Calculated properties

[HSE06] Sr2GeSe4 in Ama2: theoretical electronic band gap = 2.75 eV [experiment: band gap 2.0 eV (optical)]
[rMGGAC] CsSr2O6I in R-3: theoretical electronic band gap = 3.73 eV
[r²SCAN] Zn4AsPN6 in Cm, #8, +2% biaxial strain in the (010) plane: theoretical electronic band gap = 2.17 eV
[HSE06] ordered Sn0.25Ge0.75Se0.25Te0.75 in Pm, #6, -0.5% biaxial strain in the (001) plane: theoretical electronic band gap = 0.58 eV
[PBEsol] CaHfPt2 in P4/mmm, #123, on the lattice of CaHfNi2: theoretical electronic band gap = 0.00 eV
[HSE06] Ge2SiN4 in Imma, #74, -0.75% biaxial strain in the (001) plane: theoretical electronic band gap = 3.65 eV
[HSE06] KRbSiF2Cl4 in Cm, #8: theoretical electronic band gap = 5.91 eV
[GW (G0W0@HSE06)] MgZn2S2Te in P3m1, #156: theoretical electronic band gap = 2.01 eV